Simulation summary

Calculations on LuMoO₄Br [#2] ([001] axis strained uniaxially by +0.8%) with HSE06 yield a calculated band gap of 3.20 eV. In experiments on ScS (Fm-3m), the band gap is 0 eV (a metal, no gap). With HSE12+SOC, we obtain for ScS (scandium monosulfide) [#187] a calculated band gap of 0.00 eV. With r2SCAN+SOC, we obtain for ZrMoC₂ [#194] a calculated band gap of 0.00 eV. With PBE0, we obtain for Zr5SiN8 [R-3m] a calculated band gap of 2.48 eV. When unstrained GaN (sphalerite, F-43m) is measured, the band gap is 3.27 eV. Calculations on zinc-blende GaN [F-43m] (+2.4% shear strain between [110] and [001]) with HSE06 yield a calculated band gap of 2.92 eV. In experiments on unstrained PtCoO2 (delafossite 3R, R-3m), the band gap is 0 eV (metallic, no gap). Calculations on PtCoO2 [R-3m] (+2.4% biaxial strain in the (0001) plane, other dimensions held) with HSE06 yield a calculated band gap of 0.00 eV. Experimentally, unstrained TiAl (phase not stated) has a band gap of 0 eV (metallic, no gap). With HSE06, we obtain for γ-titanium aluminide (applied [001]–[110] shear of +2.4%) a calculated band gap of 0.00 eV. Calculations on BaCaLa₂Cu [#123] with mBEEF yield a calculated band gap of 0.00 eV. Calculations on Al5P2Sb3 [R3m] with LDA yield a calculated band gap of 0.25 eV. Measurements on In5P2As3 (alloy, F-43m) find a band gap of 0.79 eV (film, 77 K, photoluminescence). Calculations on In5P2As3 [C2] with M06-SX yield a calculated band gap of 0.84 eV. In experiments on unstrained Cu2HgSnS4 (I-42m), the optical gap is 0.9 eV (at an unstated temperature). Calculations on velikite (Cu₂HgSnS₄) ([110] axis strained uniaxially by +1%) with HISS yield a calculated band gap of 1.33 eV. When ZnO (P63mc) is measured, the band gap is 3.28 eV (powder, 300 K, photoluminescence). With DD-RSH-CAM, we obtain for ZnO (zinc oxide) a calculated band gap of 3.44 eV. With PBEsol, we obtain for Na₂ZnSiTe₄ [#82] a calculated band gap of 1.53 eV. With r2SCAN+SOC, we obtain for MgPd₄Zn₂Ga [#123] a calculated band gap of 0.00 eV. With HSE06, we obtain for ordered Ga₀.₅Al₀.₅As₀.₇₅Sb₀.₂₅ [#5] (ε_biax = -3% in the (001) plane) a calculated band gap of 1.44 eV. With PBEsol, we obtain for Ag₂Bi₂SeSF₄ [#38] a calculated band gap of 1.94 eV.